DFT results

HSE06 run on orthorhombic Ag₃PSe₄ (Pmn2₁), silicon dopant on a selenium site (site 1 of 3), Si doping level: 6.25% finished: theoretical widest gap near the Fermi level = 0.960 eV, theoretical gap between filled and empty levels = 0.960 eV
optB86b-vdW run on La4Cu4O4SSe3 (P4mm) finished: theoretical widest gap near the Fermi level = 1.539 eV, theoretical gap between filled and empty levels = 1.539 eV
HSE06 run on MgPb6S7 (P-1), neutral S vacancy (site 2 of 4), 28-atom cell finished: theoretical widest gap near the Fermi level = 0.795 eV, theoretical gap between filled and empty levels = 0.795 eV
HSE06 run on trigonal CeTi₂O₆ (P-31m), neutral vacant titanium site, periodic cell with 27 atoms finished: theoretical widest gap near the Fermi level = 1.169 eV, theoretical gap between filled and empty levels = 0.557 eV, net spin moment of the cell = 4 μB, largest spin moment on one atom = 0.705 μB; vs experimental value: undoped CeTi2O6 (C2/m): band gap = 2.7 eV
HSE06@PBE run on rhombohedral Ba₂MgB₂O₆ (R-3m), silicon dopant on a boron site, Si doping level: 12.5% (remark: doubtful) finished: theoretical widest gap near the Fermi level = 2.306 eV
GW (G0W0 from r2SCAN) run on monoclinic ordered Cd₀.₈Zn₀.₂Te (Cm), neutral vacant tellurium site (site 1 of 5), periodic cell with 30 atoms finished: theoretical widest gap near the Fermi level = 2.019 eV, theoretical gap between filled and empty levels = 2.019 eV; vs experimental value: undoped Cd0.8Zn0.2Te (alloy, F-43m): band gap = 1.57 eV (300 K, optical transmission cut-on)
HSE06 run on rhombohedral bismuth ferrite, yttrium dopant on a bismuth site, substitution level 1/8 finished: theoretical widest gap near the Fermi level = 3.401 eV, theoretical gap between filled and empty levels = 3.401 eV, net spin moment of the cell = 0.000 μB, largest spin moment on one atom = 4.093 μB
HSE06 run on Sc3GaO6 (Cmc21), neutral Ga vacancy, 40-atom cell finished: theoretical widest gap near the Fermi level = 3.336 eV, theoretical gap between filled and empty levels = 1.913 eV, net spin moment of the cell = 3 μB, largest spin moment on one atom = 0.799 μB
B3PW91 run on monoclinic ordered Ge₀.₈₇₅Si₀.₁₂₅ (Pm), neutral germanium interstitial, periodic cell with 64 atoms (remark: doubtful) finished: theoretical widest gap near the Fermi level = 0.391 eV, net spin moment of the cell = 0.000 μB, largest spin moment on one atom = 0.002 μB
HISS run on trigonal Mo₂SnS₆ (P3m1), neutral tin antisite on the sulfur site (site 4 of 6), periodic cell with 36 atoms finished: theoretical widest gap near the Fermi level = 0.256 eV, theoretical gap between filled and empty levels = 0.256 eV
HSE06+D3(BJ) run on orthorhombic HHgOF (P2₁2₁2₁) finished: theoretical widest gap near the Fermi level = 2.989 eV, theoretical gap between filled and empty levels = 2.989 eV
PBEsol run on monoclinic sodium germanate (Cm), neutral oxygen interstitial, periodic cell with 36 atoms (remark: doubtful: it relaxed to a cell whose proportions differ from the given one's by over 8%) finished: theoretical widest gap near the Fermi level = 2.044 eV, theoretical gap between filled and empty levels = 2.044 eV
PBEsol run on trigonal Cd₃SSe₂ (P3m1) finished: theoretical widest gap near the Fermi level = 0.495 eV, theoretical gap between filled and empty levels = 0.495 eV
r2SCANh run on monoclinic ordered InTe₀.₅Se₀.₃₇₅S₀.₁₂₅ (Pm), neutral vacant tellurium site (site 1 of 4), periodic cell with 32 atoms finished: theoretical widest gap near the Fermi level = 0.723 eV, theoretical gap between filled and empty levels = 0.723 eV
HSE06+D3(BJ) run on hexagonal zirconium diselenide (P6₃/mmc), neutral vacant zirconium site (site 1 of 2), periodic cell with 36 atoms finished: theoretical widest gap near the Fermi level = 0.641 eV, theoretical gap between filled and empty levels = 0.641 eV; vs experimental value: undoped ZrSe2 (P-3m1): optical gap = 1.2 eV (nominal composition, actually Se-deficient, optical measurements)
HSE06 run on tetragonal Ba₂CuSi₂O₇ (P-42₁m) (remark: doubtful) finished: theoretical widest gap near the Fermi level = 3.554 eV